Simulation summary

| Compound | Symmetry | experiment | Theory | Remark | Calculated bandgap [eV] |
|---|---|---|---|---|---|
| TaCuLi2O4 | #13 | - | HSE06 | - | 3.4 |
| lutetium arsenate (LuAsO4) | #141 | - | r2SCAN | - | 4.7 |
| lithium bifluoride (LiHF2) | #166 | - | DD-r2SCANH | - | 14.9 |
| Al2CO | Pmc21 | - | HSE06 | - | 3.6 |
| Rb2TlSn3F9 | P3c1 | - | r2SCAN | - | 3.8 |
| Zn3Na2As2Te | #186 | - | DD-r2SCANH with spin-orbit coupling | - | 1.4 |
| SrMg2Se3 | Cmc21 | - | HSE06 | - | 3.3 |
| ordered K0.6Na0.4F | #139 | - | r2SCAN | - | 6.5 |
| ScAgS2 | #164 | - | G0W0 with spin-orbit coupling | - | 2.1 |
| CsGe2Br5 | #8 | - | HSE06+D3 | - | 2.1 |
| Bi2TeS2 | R3m | - | HSE06 | - | 1.3 |
| NiP4 | P21/c | - | r2SCAN | - | 0.0 |
| ordered PtAs1.5P0.5 | #148 | - | HSE06 | - | 0.7 |
| MoHfSi | #129 | - | r2SCAN | - | 0.0 |
| Bi3Mg4Cs | #123 | - | PBE | - | 0.7 |
| erbium phosphate (ErPO4) | #63 | - | HSE06 | 4f levels left out | 8.1 |
| Si2H | #166 | - | HSE06+D3 | - | 1.9 |
| Au2NaKH6 | #67 | - | HSE06 | - | 1.7 |
| 3R-Nb2CS2 | - | Nb2CS2 (MXene): band gap 0 eV (a metal, no gap) | r2SCAN+D3 | - | 0.0 |
| GaTe4NH2 | #1 | - | HSE06+D3 | - | 0.9 |
| ThPS | Imma | ThPS (P4/nmm): band gap 0 eV (metallic, no gap) | HSE06 | - | 0.0 |
| Al3Ge | #194 | - | r2SCAN | - | 0.0 |
| AlSiF7 | #74 | - | HSE06 | - | 10.0 |
| BaSrPt2 | Pmma | - | PBEsol | - | 0.0 |
| LiSrP | P-6m2 | - | r2SCAN | - | 1.2 |
| SnHg2F6 | #12 | - | r2SCAN+rVV10 | - | 2.8 |
| ZnMgK2P2 | #59 | - | HSE06 | - | 1.6 |
| cubic potassium tantalate | - | band gap 3.5 eV (n-type) | HSE06+D3 | - | 3.6 |
| Cs2Rb2N9Cl | #201 | - | r2SCAN | - | 4.4 |
| LuNaK2Cl6 | #225 | - | HSE06 | - | 6.3 |
| Ti2LuO5Cl | #8 | - | HSE06 | - | 4.6 |
| CHAsO | #31 | - | r2SCAN | - | 2.9 |